Simulation summary

| compound | symmetry | system | theory | remark | result | experimental value |
|---|---|---|---|---|---|---|
| NbC | P-6m2 | - | MACE-MPA-0 (machine-learned potential) | - | bulk modulus 339 GPa | NbC (NaCl type, Fm-3m): bulk modulus = 311 GPa |
| Co2 Fe1 Ni1 | C2/m, #12 | +3% uniaxial strain along [010] | PBEsol | - | net moment 1.6 μB/atom | - |
| Co3 Ga1 Ge1 Mn3 | P4mm, #99 | - | SevenNet-l3i5 (machine-learned potential) | doubtful: it relaxed to a cell whose proportions differ from the given one's by over 8% | volume 12 Å³/atom | - |
| Mn1 O6 Ti2 Zn1 | R3, #146 | +0.75% shear strain between [1-100] and [11-20] | PBE | - | largest spin moment on one atom 4.230 μB; energy relative to the unstrained cell 0.132 meV/atom; shear stress 0.554 GPa | - |
| S1 Se3 Ti1 W1 | P3m1, #156 | +1% biaxial strain in the (0001) plane | LDA | - | volume 20 Å³/atom | - |
| AlSb | Cmcm | +3% uniaxial strain along [010] | PBEsol | without LO-TO splitting | top optical phonon 259 cm-1 | unstrained AlSb (F-43m): highest zone-centre phonon = 319 cm⁻¹ (infrared reststrahlen reflectivity) |
| O2 Pb1 Te1 Ti1 | P4mm, #99 | - | GW (G₀W₀@PBE) | - | theoretical band gap 1.3 eV | - |
| cubic perovskite rubidium manganese fluoride | Pm-3m, #221 | on the lattice of KMnF3 | PBE+U | - | largest spin moment on one atom 4.684 μB | - |
| Hf2 O8 Sn1 Zr1 | Pmm2, #25 | - | r2SCAN | doubtful: it includes the strain energy of another functional's geometry | energy of formation -3.3 eV/atom | - |
| Mo2 S1 Se3 | P3m1, #156 | - | GW (G₀W₀@PBE) | - | theoretical band gap 1.2 eV | - |
| sodium indium tungstate | P2, #3 | - | r2SCAN | - | theoretical band gap 3.4 eV | - |
| Au1 Cl2 Li1 | R-3m, #166 | - | r2SCAN | - | energy of formation -0.9 eV/atom | - |